Simulation summary

r²SCAN+rVV10 predicts that InTe [No. 194] has a formation energy of -0.44 eV per atom. In the lab, InTe (I4/mcm) shows a formation enthalpy of -71.2 kJ/mol, or -0.369 eV/atom (298.15 K, direct synthesis in a calorimetric bomb).

r2SCAN predicts that Sc13Ge16 [Cmcm] has a formation energy of -0.79 eV per atom.

r²SCAN+rVV10 gives ScGaTe3 [R3m] a formation energy of -0.89 eV per atom.

r²SCAN+D4 gives Sc6NbTe7I7 [P321] a formation energy of -1.25 eV per atom.

r²SCAN+rVV10 gives Y4BiS2 [Cmcm] a formation energy of -1.66 eV per atom.

HSE06 gives Cd₁₆Ga₁₆O₁₅N₁₆Te [No. 1] a formation energy of -0.74 eV per atom.

r2SCAN gives V2Ag6C [R-3m] a formation energy of -0.12 eV per atom.

r²SCAN+rVV10 gives ZnH₂ [No. 122] a formation energy of 0.08 eV per atom.

r²SCAN+rVV10 predicts that PtW7F48 [Pm] has a formation energy of -2.71 eV per atom.

r²SCAN+U predicts that Ti₂NbO₆ [No. 136] has a formation energy of -3.16 eV per atom.

PBEsol predicts that Hf3Zr7TlC9Sb [P3m1] has a formation energy of -0.86 eV per atom.

r2SCAN gives UZr₂C₃ [No. 164] a formation energy of -0.76 eV per atom.

r2SCAN gives Sr23CdSi8O40 [P4] a formation energy of -3.16 eV per atom.

r2SCAN predicts that Ba₂ZrNbO₆ [No. 148] has a formation energy of -3.26 eV per atom.

r2SCAN predicts that Ti₄Pd₂₀AgAu₁₁In₄ [No. 3] has a formation energy of -0.45 eV per atom.

r2SCAN predicts that MgZnAl2As2Te2 [Pmc21] has a formation energy of -0.65 eV per atom.

HSE06 gives PdTi16V7O40 [P-1] a formation energy of -2.97 eV per atom.

r2SCAN gives La₃BiO₃ [No. 58] a formation energy of -3.04 eV per atom.

r²SCAN+rVV10 predicts that InHf₂GeTe₂ [No. 194] has a formation energy of -0.66 eV per atom.

r2SCAN predicts that Ba2TeSe5 [Cmm2] has a formation energy of -1.24 eV per atom.

HSE06 gives cubic BaSnO₃ a formation energy of -2.25 eV per atom.

r2SCAN gives Ni₁₆TlGe₁₅ [No. 6] a formation energy of -0.22 eV per atom.

r²SCAN+rVV10 predicts that TaOI2 [C2/m] has a formation energy of -1.47 eV per atom.

r2SCAN predicts that In2S [P63/mmc] has a formation energy of -0.35 eV per atom.

r²SCAN+rVV10 gives In₄Te₃ [No. 58] a formation energy of -0.38 eV per atom. In the lab, it shows a formation enthalpy of -0.3487 eV/atom (powder, 298.15 K, bomb calorimetry of the reaction with Te to InTe).

r²SCAN+U predicts that Cs₁₆Li₁₆Co₇BO₃₂ [No. 1] has a formation energy of -1.65 eV per atom.

r2SCAN gives Hf₂₁TlSn₃GeC₁₄Sb₁₀ [No. 146] a formation energy of -0.77 eV per atom.

r2SCAN predicts that Ni₂FeSb [No. 129] has a formation energy of -0.03 eV per atom.

r2SCAN predicts that Ta₃VO [No. 8] has a formation energy of -0.83 eV per atom.

r2SCAN predicts that Mg3B2N4 [Ccce] has a formation energy of -1.08 eV per atom.

r²SCAN+rVV10 predicts that CaMgSeS [No. 160] has a formation energy of -1.97 eV per atom.

r²SCAN+U+rVV10 predicts that MnSbS₂Br [No. 12] has a formation energy of -0.79 eV per atom.